Task: estimate the HSE06 result for tetragonal AlMn₃Cr₂ (P4/mmm, #123) (+1.5% biaxial strain in the (001) plane) (remark: without LO-TO splitting).
Answer: highest zone-center phonon frequency 437 cm⁻¹

Task: estimate the BEEF-vdW result for trigonal Al₂TiRu₃ (P3̄m1, #164).
Answer: volume 14.0 Å³ per atom

Task: estimate the PBEsol result for trigonal Bi₂Pt₂LaBa (P3̄m1, #164).
Answer: density of states within about 0.2 eV of the Fermi level 0.590 states/eV per atom, shear modulus (Hill average) 17.38 GPa, Young's modulus (Hill average) 47.79 GPa, elastic constant C11 114.2 GPa, elastic constant C12 90.74 GPa and elastic constant C13 45.91 GPa

Q: What does vdW-DF2 give for tetragonal Cu₂Ta₃ (I4/mmm, #139)?
A: The density of states within about 0.2 eV of the Fermi level is 0.589 states/eV per atom.

Q: What does PBEsol give for Sr2AuAl (R3m)?
A: The volume is 34.4 Å³ per atom.

Task: estimate the HSE06 result for monoclinic CaSrBa₂S₄ (P2/m, #10).
Answer: calculated band gap 3.13 eV

Task: estimate the PBEsol result for cubic Ir₃Nb (Pm3̄m, #221).
Answer: density of states within about 0.2 eV of the Fermi level 0.394 states/eV per atom and mean Fermi velocity 6.114 10⁵ m/s

Task: estimate the WC result for hexagonal Ti₄SiC₂Sb (P6̄m2, #187).
Answer: density of states within about 0.2 eV of the Fermi level 0.520 states/eV per atom

Task: estimate the DSH result for MgSnN2 (I-42d) (+2% uniaxial strain along [100]).
Answer: calculated band gap 2.40 eV
Experimentally, unstrained MgSnN2 (alloy, Fm-3m) has a band gap of 2.3 eV.

Q: What does HSE06 give for Pb3SnSe3Te (R3m) (-2% biaxial strain in the (0001) plane)?
A: The calculated band gap is 0.55 eV.

Task: estimate the TM result for Cd2SSe (I41/amd) (+1.5% biaxial strain in the (001) plane).
Answer: energy relative to the unstrained cell 3.733 meV/atom and mean in-plane stress, positive in tension 2.046 GPa

Task: estimate the r²SCAN+D3(BJ) result for orthorhombic silicon disulfide (Ibam, #72).
Answer: calculated smallest direct gap 3.505 eV

Q: What does r2SCAN give for YCuZn4 (R3m)?
A: The density is 7.067 g/cm³, the mean distance to the nearest neighbour is 2.705 Å, the lattice constant a is 5.179 Å, the lattice constant c is 12.56 Å and the mean distance from the Cu site to its 6 nearest neighbours is 2.573 Å.

Q: What does r2SCAN give for Sn2Ge3S2Se3 (R3m) (at 0.5 GPa)?
A: The lattice constant a is 3.952 Å, the lattice constant c is 53.37 Å, the density is 5.220 g/cm³, the mean distance to the nearest neighbour is 2.664 Å, the shortest distance from S to its first shell of neighbours is 2.568 Å and the longest distance from S to its first shell of neighbours is 3.050 Å.

Task: estimate the r2SCAN result for hexagonal zirconium monotelluride (P6̄m2, #187) (remark: without LO-TO splitting).
Answer: highest zone-center phonon frequency 203 cm⁻¹

Task: estimate the SevenNet-l3i5 (machine-learned potential) result for tetragonal Zn₄Cu₃Ti (P4/mmm, #123) (remark: doubtful: it relaxed to a cell whose proportions differ from the given one's by over 8%).
Answer: lowest optical phonon at the zone centre (negative if imaginary) 59.54 cm⁻¹

Q: What does r²SCAN+D3(BJ) give for cubic tin(IV) sulfide (Fd3̄m, #227)?
A: The volume is 23.1 Å³ per atom.

Q: What does HSE06 give for LaBi2O4Br (P4/mmm)?
A: The calculated band gap is 2.12 eV.

Task: estimate the PBEsol result for monoclinic GaIn₂Ag (Cm, #8).
Answer: volume 21.1 Å³ per atom

Task: estimate the PBEsol result for Ta10VMo (I4/mmm).
Answer: bulk modulus 210 GPa

Task: estimate the rVV10 result for rhombohedral SnGeMoSiO₆ (R3, #146) (remark: doubtful: the cell and its end members may not have kept one structure).
Answer: energy of mixing from Sn2MoSiO6 and Ge2MoSiO6 in the R3 structure -3.049 meV/atom

Q: What does r2SCAN give for monoclinic ZnMg₂O₃ (P2₁/m, #11)?
A: The volume is 9.4 Å³ per atom.

Task: estimate the HSE06 result for tetragonal GaCuBaSi₂ (I4̄m2, #119).
Answer: formation energy -0.31 eV per atom

Q: What does r²SCAN+rVV10 give for HfTiMoCu (F-43m)?
A: The calculated band gap is 0.00 eV.